Calculated properties

* B1 rubidium chloride: SevenNet-0 (machine-learned potential) polycrystalline longitudinal elastic wave velocity v$_l$ 2.880 km s⁻¹, transverse wave speed c$_T$ in a polycrystalline solid 1.646 km s⁻¹, Debye temperature from elastic constants 162.2 K [measured: longitudinal speed of sound = 3.07 km/s (298 K), transverse speed of sound = 1.658 km/s (isotropic speed), Debye temperature = 165 K (calorimetric, limit T to 0 K)]
* FeNi$_2$Ga (P4/mmm): PBEsol lattice constant a 3.573 Å, length of lattice vector c 3.539 Å, volumetric mass density 8.926 g/cc, mean nearest-neighbor separation 2.515 Å
* MgZnSn$_2$P$_4$O$_{16}$ (C2/m), biaxial ε$_∥$ = +3%, (001) plane: MACE-MPA-0 (machine-learned potential) atomic volume 12.9 Å³ per atom
* WCo$_4$Rh$_4$ (Cm), biaxially strained by +2% in the (100) plane, cell otherwise fixed: HSE06 calculated E$_g$ 0.00 eV